PtBa (P6_3/mmc) by LDA -> cell volume per atom 28 Å3/atom; vs lab value: volume = 30.01 Å³/atom (293 K, diffraction)
wurtzite-derived Mg2SbN3, -1.6% uniaxial strain along [001] by r2SCAN -> cell volume per atom 13 Å3/atom
NaBC (P-6m2) by r2SCAN -> cell volume per atom 9 Å3/atom
BaNiPF (P4/nmm), -1.6% biaxial strain in the (001) plane by PET-MAD-S 1.6 (machine-learned potential) -> cell volume per atom 18 Å3/atom
CsKLiSb (R3m) by HSE06 (remark: doubtful: two programs disagree under PBEsol) -> cell volume per atom 43 Å3/atom
hafnium disulfide (R-3m) by r2SCAN+D3(BJ)-ATM -> cell volume per atom 23 Å3/atom
In4AsBi3 (R3m) by optPBE-vdW -> cell volume per atom 38 Å3/atom
Ba2Cu3O5 (Cmmm) by PBEsol -> cell volume per atom 15 Å3/atom
TiRhCuAl (F-43m) by revTPSS -> cell volume per atom 14 Å3/atom
SrEuCu2As2 (P-3m1) by HSE06 -> cell volume per atom 22 Å3/atom
ordered In0.5Ga0.5P0.25As0.75 (P3m1), at 4 GPa by r2SCAN -> cell volume per atom 24 Å3/atom
ScTi3N4 (Pm-3m) by HISS -> cell volume per atom 10 Å3/atom
RaBe2AsP (Cmcm) by r2SCAN -> cell volume per atom 20 Å3/atom
VWP2 (Imm2) by r2SCAN+D3(BJ)-ATM -> cell volume per atom 14 Å3/atom
PtZn2 (I4/mmm) by PET-MAD-S 1.6 (machine-learned potential) -> cell volume per atom 14 Å3/atom
AlB3N4 (P-43m), at 16 GPa by PBEsol -> cell volume per atom 7 Å3/atom
LiBeP (F-43m) by r2SCAN+D3(BJ) -> cell volume per atom 13 Å3/atom; vs lab value: LiBeP (P4/nmm): volume = 13.15 Å³/atom (diffraction)
FrRb2Ag3P2 (R-3m) by rev-vdW-DF2 -> cell volume per atom 29 Å3/atom
SmBi2O4Br (P4/mmm) by r2SCAN -> cell volume per atom 18 Å3/atom; vs lab value: volume = 17.56 Å³/atom (diffraction)
Ti2CoRuPt2Al2 (C222) by PBEsol -> cell volume per atom 14 Å3/atom
ordered In0.5Al1.5NAs (P3m1) by rMS-RPBEl -> cell volume per atom 18 Å3/atom
Sr2PbO4 (I4/mmm) by r2SCAN -> cell volume per atom 16 Å3/atom; vs lab value: Sr2PbO4 (Pbam): volume = 15.47 Å³/atom (diffraction)
rock-salt gallium telluride, +1.5% biaxial strain in the (001) plane by optPBE-vdW -> cell volume per atom 27 Å3/atom; vs lab value: unstrained GaTe (C2/m): volume = 29.94 Å³/atom (diffraction)
Ti3Sn (Cmcm) by PET-OMat-S (machine-learned potential) -> cell volume per atom 18 Å3/atom
CsCl-type rhodium aluminide by MACE-MPA-0 (machine-learned potential) -> cell volume per atom 14 Å3/atom
niobium disilicide (Cmcm) by LDA -> cell volume per atom 15 Å3/atom; vs lab value: NbSi2 (P6222): volume = 14.60 Å³/atom (diffraction)
KCs4CuO2Se (P4/mmm) by MACE-MPA-0 (machine-learned potential) -> cell volume per atom 35 Å3/atom
Ag2BaGeCl6 (R3) by WC -> cell volume per atom 26 Å3/atom
GaSbSe (Pm) by LDA -> cell volume per atom 28 Å3/atom
nickel germanide (P4/nmm), -4.5% biaxial strain in the (110) plane by PET-MAD-S 1.6 (machine-learned potential) -> cell volume per atom 12 Å3/atom; vs lab value: unstrained NiGe (Pnma): volume = 13.40 Å³/atom (diffraction)
ScCo2In (Fm-3m) by r2SCAN -> cell volume per atom 15 Å3/atom
Zr2Ta3Al (Cmmm) by HSE06 -> cell volume per atom 19 Å3/atom